Computed values

We ran AM05 on BeSnPSb (Cc) (remark: doubtful: the gap is so narrow that the bands may be crossed or inverted) and found that its calculated band gap is 0.13 eV. When In0.5Ga0.5N (alloy, wurtzite, P63mc) is measured, the band gap is 1.75 eV (film, 295 K, optical absorption). When ordered In₀.₅Ga₀.₅N (Pm) is calculated with GW (G0W0 from r²SCAN), the calculated widest gap near the Fermi level is 0.936 eV and the calculated gap between filled and empty levels is 0.936 eV. When Zr₅Al₄ (P6₃/mcm) is calculated with DFT (PBEsol), the density of states within about 0.4 eV of the Fermi level is 0.848 states/eV per atom. When Sc₃Rh₂Pt (P4/mmm) is calculated with r²SCAN+SOC (remark: doubtful), the density of states within about 0.2 eV of the Fermi level is 0.423 states/eV per atom. When a neutral Sb vacancy (5-fold site) in CaSb3 (C2/m) (32-atom cell) is calculated with optB88-vdW, the density of states within about 0.4 eV of the Fermi level is 0.249 states/eV per atom. When Ge at the Ga position in TaRuRhGa (I4̄m2) (substitution level 1/8) is calculated with r2SCAN meta-GGA, the density of states within about 0.4 eV of the Fermi level is 0.299 states/eV per atom. When a RhNiCu₂(112̄0) slab (R3̄m) (5.1 Å slab) is calculated with r2SCAN meta-GGA, the surface energy is 2.13 J/m². When a neutral Se vacancy (site 2 of 4) in Pb6SSe4Te (P1) (36-atom cell, from the pure elements) is calculated with SOGGA11 (remark: doubtful: it includes the strain energy of another functional's geometry), the formation energy is 2.24 eV. We ran DFT (PBEsol) on a Pb₇S₂Se₂Te₃(110) slab (P1̄) (8.5 Å slab) and found that its surface energy is 0.38 J/m². We ran DFT (PBEsol) on I at the Te position in cubic SnTe (substitution level 1/16) (remark: doubtful) and found that its substitution energy is 0.27 eV. When a MgVO₃(110) slab (Cmcm) (4.7 Å slab) is calculated with r2SCAN meta-GGA, the ionization energy is 5.12 eV. When a neutral missing Nb atom (4-fold site) in Nb₅Ge₂Sb (I4/mcm) (simulation box of 32 atoms) is calculated with r2SCAN meta-GGA, the mean outward shift of the defect site's first shell of neighbours is -0.185 Å and the largest shift of a host atom is 0.185 Å.